DFT results

Lu$_{7}$CsSe$_{11}$ (Cmce) by DFT-r2SCAN => volume 28.7 Å³ per atom [expt.: volume 28.19 Å³/atom (293 K, diffraction)]
rock salt titanium(IV) carbide (Fm$\bar{3}$m) by PBE+D3 => elastic constant C33 564 GPa, elastic constant C44 175 GPa, elastic constant C66 175 GPa [expt.: C44 175 GPa]
tetragonal lutetium lithium fluoride by rVV10 => volume 11.8 Å³ per atom
chalcopyrite FeAgSe$_{2}$ (I$\bar{4}$2d) by B3LYP => lattice constant a 6.056 Å, lattice constant c 11.272 Å
TiBe12 (I4/mmm) by MS2 => net moment 0.00 μB per atom
TiCu$_{3}$LiS$_{4}$ (P$\bar{4}$3m) by rev-vdW-DF2 => volume 18.2 Å³ per atom
Zr3Al (Pm-3m) by HSE06+D3 => isotropic shear modulus 71.3 GPa, isotropic Young's modulus 177 GPa, isotropic Poisson's ratio 0.241, elastic constant C11 178 GPa, elastic constant C12 82.1 GPa, elastic constant C13 82.1 GPa [expt.: Young's modulus 135 GPa (L1_2)]
tetragonal gadolinium dicarbide by DFT-r2SCAN => energy of formation -0.27 eV per atom [expt.: formation enthalpy -25 kcal/mol (298 K)]
antifluorite dipotassium selenide, geometry from r2SCAN plus rVV10 nonlocal correlation by HISS => calculated band gap 3.41 eV
C15 Ru$_{2}$La (Fd$\bar{3}$m) by SCAN => net moment 0.11 μB per atom
calcium magnesium silicide (CaMgSi) (Pnma) by DFT-HSE06 => calculated band gap 0.28 eV [expt.: band gap 0.26 eV (photoemission)]
CuCsS$_{6}$ (P$\bar{1}$) by r2SCANh => calculated least direct gap 2.02 eV [expt.: band gap 2.2 eV]